First-principles data

| crystal | symmetry | case | method | remark | result | observed |
|---|---|---|---|---|---|---|
| tetragonal CaZrIr$_2$ | P4/mmm, #123 | - | DFT-PBEsol | - | formation enthalpy -0.60 eV atom⁻¹ | - |
| tetragonal CoPt$_8$ | I4/mmm, #139 | - | r2SCAN+rVV10 | - | volume 14.8 Å³ per atom | - |
| monoclinic AsSeCl | C2/m, #12 | at 2 GPa | optB88-vdW | - | theoretical band-gap energy 0.98 eV | - |
| hexagonal LuVN$_2$ | P6$_3$/mmc, #194 | - | DFT-HSE06 | doubtful: the gap is so narrow that the bands may be inverted | direction-averaged hole mass m$_h$ (harmonic mean) 0.222 m₀ | - |
| monoclinic Cs$_2$NaInI$_4$ | P2/m, #10 | - | DFT-r2SCAN | - | volume 47.9 Å³ per atom | - |
| orthorhombic dititanium monoxide | Pnnm, #58 | using the Zr$_2$O cell parameters | HSE12s | - | theoretical band-gap energy 0.00 eV | - |
| monoclinic Sc$_2$SiGeO$_7$ | Cm, #8 | - | optB86b-vdW | - | average electron effective mass 2.19 m₀ | - |
| monoclinic Sr$_2$Bi$_2$O$_2$Te$_3$ | C2/m, #12 | - | MS0 | - | volume 28.5 Å³ per atom | - |
| orthorhombic Ag$_3$Y$_6$Al$_2$In | Immm, #71 | using the Mg$_3$Y$_6$Al$_2$In cell parameters | DFT-HSE06 | - | N(E) within ~0.4 eV of E$_F$ 0.493 states/eV per atom | - |
| Ta3NbCo4Ge4 | P-43m | - | HSE12 | - | theoretical direct band gap 2.191 eV | - |
| cubic CuAu$_3$I$_4$ | P$\bar{4}$3m, #215 | - | DFT (LDA) | doubtful: it includes the strain energy of another functional's geometry | energy relative to the composition-weighted average of CuI and AuI in their F$\bar{4}$3m forms 0.201 meV/atom | - |
| orthorhombic CsAg$_2$I$_3$ | Immm, #71 | - | DFT-r2SCAN | - | volume 39.0 Å³ per atom | CsAg2I3 (Pnma): volume = 39.52 Å³/atom (diffraction) |